Calculated properties

Crystal & Space group & System & Method & Remark & Calculated band gap Eg [eV] & experimental value \\
\hline
2H-WSe2 & P63/mmc & - & G0W0 with spin-orbit coupling & - & 1.45 & band gap 1.2 eV (indirect) \\
CeTiN2 (cerium titanium nitride) & R-3m, No. 166 & - & r²SCAN & - & 0.00 & - \\
Cu2BeGeS4 & I-4 & - & r²SCAN & - & 1.28 & - \\
NaAg2TaSeS3 & Pmn2_1, No. 31 & - & r²SCAN+rVV10 & - & 1.75 & - \\
Zn4Si & P-3m1 & no spin & r²SCAN & - & 0.00 & - \\
NF3·HF & Cm, No. 8 & - & r²SCANh & - & 8.17 & - \\
Lu2O3 (lutetium oxide) & C2/c, No. 15 & - & HSE06 & - & 4.73 & Lu2O3 (Ia-3): band gap 5.5 eV \\
BaS7 (barium sulfide) & C2, No. 5 & - & HSE06 & - & 2.73 & - \\
CsAmO4 & P21/c & - & HSE06 & - & 1.16 & - \\
CdTiO3 (cadmium titanium oxide) & R3c, No. 161 & - & r²SCAN & - & 3.08 & CdTiO3 (Pnma): band gap 2.8 eV (powder, diffuse reflectance) \\
La2ZnO4 (lanthanum zinc oxide) & Pnma, No. 62 & - & HSE06 & - & 4.36 & - \\
K5SnP3 (potassium tin phosphide) & P2_1/c, No. 14 & - & HSE06 & - & 1.77 & - \\
CsNaV2O6 (cesium sodium vanadium oxide) & C2/c, No. 15 & - & DD-r²SCANH with spin-orbit coupling & - & 6.51 & - \\
Ga2GeO5 & P-1, No. 2 & - & r²SCAN & - & 3.44 & - \\
TaMo3O8 (tantalum molybdenum oxide) & P1, No. 1 & - & r²SCAN & - & 0.00 & - \\
Ca3CoN3 (calcium cobalt nitride) & P6_3/m, No. 176 & - & HSE06 & - & 2.06 & - \\
In4Ge4Si4AsP3 & P2_1, No. 4 & - & r²SCAN+rVV10 & - & 0.93 & - \\
Ta4FeP (tantalum iron phosphide) & P4/mcc, No. 124 & - & r²SCAN & - & 0.00 & - \\
KBeAlAsP & Imm2, No. 44 & - & r²SCAN+rVV10 & - & 1.60 & - \\
Na4Zn2SnGeS8 & P1 & - & HSE06 & - & 3.23 & - \\
MgGa2SiN4 & I-42m & - & HSE06 & - & 4.20 & - \\
LaSeS & P21/c & - & r²SCAN & - & 0.11 & - \\
SbAsSe3 & P2_1/c, No. 14 & - & r²SCAN & - & 1.61 & - \\
CuB3P2S2 & P-4m2 & - & HSE06 & - & 1.21 & - \\
CePd6O8 (cerium palladium oxide) & Fm-3m, No. 225 & - & HSE06 & - & 2.48 & - \\
SrBiCoTiO6 & P4mm & - & HSE06 & - & 3.22 & - \\
LaPr6Pd intermetallic & P-6m2, No. 187 & - & r²SCAN & 4f levels left out & 0.00 & - \\
LiF (lithium fluoride) & P6_3/mmc, No. 194 & - & DD-r²SCANH & - & 14.25 & LiF (NaCl structure, Fm-3m): band gap 13.6 eV \\
SrMnBiH (strontium manganese bismuth hydride) & P4/nmm, No. 129 & - & HSE06 & - & 0.87 & - \\
CoBiSb2 & Immm & - & HSE06 & - & 0.24 & - \\
LaZrNbO6 & P312 & - & PBE0 & - & 6.15 & - \\
AgNbN2 (silver niobium nitride) & R-3m, No. 166 & - & HSE06 & - & 1.61 & - \\